Calculations on tetragonal BaCe$_{2}$ZnS$_{5}$ (No. 140) with r2SCAN yield a volume of 23.8 Å³/atom. Experimentally, it has a volume of 23.74 Å³/atom (diffraction).
With r2SCAN, we obtain for orthorhombic Li$_{3}$BeO(PO$_{4}$) (No. 33) a volume of 8.9 Å³/atom.
Calculations on defect pyrochlore KTaO$_{3}$ with PBE yield a formation energy of -2.63 eV/atom. As measured, KTaO3 (perovskite, Pm-3m) has a formation enthalpy of -1408 kJ/mol (powder, calorimetry).
With r2SCAN, we obtain for monoclinic CuCo$_{2}$FeS$_{4}$ (No. 5) a theoretical least direct gap of 0.56 eV.
Calculations on Ba2LaSbO6 (C2/m) with HSE06 yield a theoretical least direct gap of 5.83 eV.
Calculations on Sr2CdBr6 (R-3m) with HSE06 yield a theoretical band gap of 3.81 eV.
With r2SCAN+rVV10, we obtain for hexagonal RbCr$_{2}$AsTe$_{2}$ (No. 187) an energy above competing phases of 52 meV/atom.
Calculations on triclinic Gd$_{3}$NCl$_{6}$ (No. 2) with r2SCAN+rVV10 yield a density of 4.67 g/cm³, an energy above competing phases of 26 meV/atom and a cohesive energy of 5.10 eV/atom.
Calculations on MgAl2 (I41/amd) with r2SCAN yield a volume of 17.8 Å³/atom.
Calculations on cubic La$_{12}$Co$_{6}$In (No. 204) with r2SCAN (remark: the magnetic order is undecided) yield a net magnetic moment of 0.04 μB/atom.
With r2SCAN, we obtain for tetragonal CsFeVSe$_{4}$ (No. 82) a volume of 30.5 Å³/atom.
Calculations on trigonal Sr$_{2}$Ni$_{3}$ (No. 164) with r2SCAN (remark: the magnetic order is undecided) yield a largest atomic moment of 0.42 μB, a magnetisation of 0.06 T, a size of the spin polarisation at Fermi level of 35 % and a lead of parallel spins over the best other order of 3 meV per magnetic atom.
With r2SCAN+U, we obtain for monoclinic CrVO$_{4}$ (No. 13) a largest atomic moment of 2.34 μB, a magnetisation of 0.00 T and a lead of parallel spins over the best other order of -4 meV per magnetic atom. In the lab, CrVO4 (Cmcm) shows an ordered moment of 2.1 μB (for Cr, 4.2 K).
Calculations on K2SO3 (P-3m1) with r2SCAN yield a formation energy of -1.86 eV/atom. Experimentally, K2SO3 (P-3m1) has a formation enthalpy of -266.9 kcal/mol (298 K).
Calculations on trigonal Th$_{3}$C (No. 164) with r2SCAN yield a net magnetic moment of 0.00 μB/atom.
With r2SCAN, we obtain for Sr2GaOsO6 (P4/mmm) a largest atomic moment of 1.10 μB, a magnetisation of 0.00 T and a lead of parallel spins over the best other order of -329 meV per magnetic atom.
Calculations on tetragonal LaIr$_{4}$B$_{4}$ (No. 137) with PBE yield a theoretical band gap of 0.00 eV.
With r2SCAN+U+rVV10, we obtain for monoclinic FeTcO$_{3}$ (No. 9) a volume of 10.8 Å³/atom.
Calculations on monoclinic Li$_{3}$SbO$_{4}$ (No. 13) with HSE06 yield a theoretical least direct gap of 5.25 eV.
Calculations on hexagonal Li$_{4}$NbS$_{2}$Cl$_{3}$ (No. 194) with r2SCAN+rVV10 yield a volume of 15.8 Å³/atom.
With r2SCAN, we obtain for MgHfFe3Ge (P-3m1) a net magnetic moment of 0.00 μB/atom.
With PBE, we obtain for orthorhombic KCN (No. 59) a volume of 23.6 Å³/atom.
With DD-r2SCANH with spin-orbit coupling, we obtain for tetragonal Cs$_{3}$Ca$_{2}$Cl$_{7}$ (No. 139) a theoretical band gap of 8.59 eV.
Calculations on NaCrAs (P4/nmm) with r2SCAN+rVV10 yield a theoretical band gap of 0.00 eV.
With r2SCANh, we obtain for tetragonal Ba$_{2}$SrHf$_{2}$O$_{7}$ (No. 139) a theoretical band gap of 4.96 eV.
With r2SCAN, we obtain for trigonal Li$_{2}$Cr$_{2}$O$_{7}$ (No. 162) a formation energy of -1.97 eV/atom.
Calculations on orthorhombic CuPS (No. 62) with r2SCAN yield a volume of 17.3 Å³/atom.
With r2SCAN+U, we obtain for orthorhombic Co$_{2}$SiO$_{4}$ (No. 62) a volume of 10.6 Å³/atom. When it is measured, the volume is 10.62 Å³/atom (diffraction).
With r2SCAN+rVV10, we obtain for orthorhombic Cs$_{3}$Fe$_{2}$Te$_{4}$F (No. 44) a formation energy of -1.02 eV/atom.
With r2SCAN, we obtain for Na6CoO4 (P63mc) a formation energy of -1.35 eV/atom.
Calculations on Cu3CdTi4O12 (Im-3) with PBE yield a net magnetic moment of 0.00 μB/atom.
Calculations on hexagonal YPd$_{2}$Ga$_{3}$ (No. 191) with r2SCAN yield a density of 8.19 g/cm³, an energy above competing phases of 4 meV/atom, a cohesive energy of 4.26 eV/atom and a states at Fermi level of 0.32 per eV per atom.